HSE predicts that a neutral Li_Os center in OsLiCl6 (space group C2/m) (supercell of 32 atoms) has a calculated largest gap near EF of 1.770 eV, a calculated energy separation between the highest filled and lowest empty states of 1.770 eV, a total magnetic moment per cell of 1 μB and a highest spin magnetic moment among all atomic sites of 1.874 μB. CAM-B3LYP gives hexagonal potassium bismuthide (space group P6_3/mmc) a calculated largest gap near EF of 2.599 eV and a calculated energy separation between the highest filled and lowest empty states of 2.599 eV. AM05 predicts that a neutral Vac_N center (3-fold site) in LaRbSiC4N8 (space group I-4) (supercell of 30 atoms) has a calculated largest gap near EF of 2.867 eV and a calculated energy separation between the highest filled and lowest empty states of 0.450 eV. HSE gives AlZnAg2F7 (space group Imma) a calculated largest gap near EF of 3.833 eV and a calculated energy separation between the highest filled and lowest empty states of 3.833 eV. DD-RSH-CAM predicts that Al2CuLiSe4 (space group I-4) has a calculated largest gap near EF of 3.723 eV and a calculated energy separation between the highest filled and lowest empty states of 3.723 eV. GGA-PBEsol predicts that Ba substituting for Rb in RbAuC2 (space group P4/mmm) (1 in 8) has a calculated largest gap near EF of 1.695 eV and a calculated energy separation between the highest filled and lowest empty states of 0.000 eV. r²SCAN gives a neutral Vac_N center (site 3 of 4) in KCN4HO5 (space group Cc) (supercell of 24 atoms) a calculated largest gap near EF of 1.973 eV and a calculated energy separation between the highest filled and lowest empty states of 1.695 eV. HSE gives Zn2HgCdSe4 (space group Pm) a calculated largest gap near EF of 1.213 eV and a calculated energy separation between the highest filled and lowest empty states of 1.213 eV. When undoped Lu2SiO5 (C2/c) is measured, the optical gap is 6.6 eV (8 K). HSE gives a S_O center (site 2 of 5) in X1-lutetium oxyorthosilicate (sublattice concentration 1/20) a calculated largest gap near EF of 5.726 eV and a calculated energy separation between the highest filled and lowest empty states of 5.726 eV. GGA-PBEsol predicts that a neutral Fr_Rb center in Rb2FrBr3 (space group P-3m1) (supercell of 24 atoms) has a calculated largest gap near EF of 4.004 eV and a calculated energy separation between the highest filled and lowest empty states of 4.004 eV. BEEF-vdW gives Hg substituting for Ag (site 1 of 2) in Ag2CuAsS4 (space group I-4) (1 in 8) a calculated largest gap near EF of 0.292 eV and a calculated energy separation between the highest filled and lowest empty states of 0.000 eV. r²SCAN+rVV10 gives MgCN2 (magnesium cyanamide) (space group R-3m) a calculated largest gap near EF of 4.238 eV and a calculated energy separation between the highest filled and lowest empty states of 4.238 eV. In the lab, undoped ZrLaNO2 (Pnma) shows a band gap of 2.8 eV. GGA-PBEsol gives a neutral O_i center in perovskite ZrLaNO2 (supercell of 40 atoms) a calculated largest gap near EF of 1.712 eV and a calculated energy separation between the highest filled and lowest empty states of 1.712 eV. In experiments on PbHfO3 (perovskite, Pbam), the band gap is 3.4 eV (optical measurement). GGA-PBEsol predicts that PbHfO3 (lead hafnate) (space group R3c) has a calculated largest gap near EF of 2.908 eV and a calculated energy separation between the highest filled and lowest empty states of 2.908 eV. r²SCAN gives an In_Cd center in Sn2Cd2Rb3Cs (space group Pm) (25% In substitution) a calculated largest gap near EF of 0.202 eV and a calculated energy separation between the highest filled and lowest empty states of 0.000 eV. HSE predicts that Ca2GeO4 (calcium orthogermanate) (space group Fddd) has a calculated largest gap near EF of 5.407 eV and a calculated energy separation between the highest filled and lowest empty states of 5.407 eV.